Computed values

Y4Sc4Si4O19F (P1) by DFT-PBEsol → lattice constant a 6.547 Å, lattice constant b 7.774 Å, lattice constant c 9.414 Å
InGaSbAs (R3m) by DFT-PBEsol → lattice constant a 4.314 Å, lattice constant c 21.11 Å, density 5.582 g/cm³, mean distance to the nearest neighbour 2.548 Å, shortest distance between two atoms 2.453 Å
nickel silicide NiSi (Pmmn, No. 59) by DFT-PBE → lattice constant a 3.008 Å, lattice constant b 3.295 Å, lattice constant c 4.717 Å, density 6.163 g/cm³, mean distance to the nearest neighbour 2.355 Å, shortest distance between two atoms 2.355 Å [experiment: a = 3.027 Å (powder XRD, on the paper's own axes); NiSi (orthorhombic, Pnma): density = 5.97 g/cm³ (calculated from X-ray lattice constants)]
vacancy-ordered double perovskite Rb2SnCl6, Al substitutional on Sn, on 1 of 4 sublattice sites by DFT (r2SCAN) → lattice constant a 10.12 Å, mean distance from the doped site to its 6 nearest neighbours 2.318 Å, change in volume per atom -1.760 %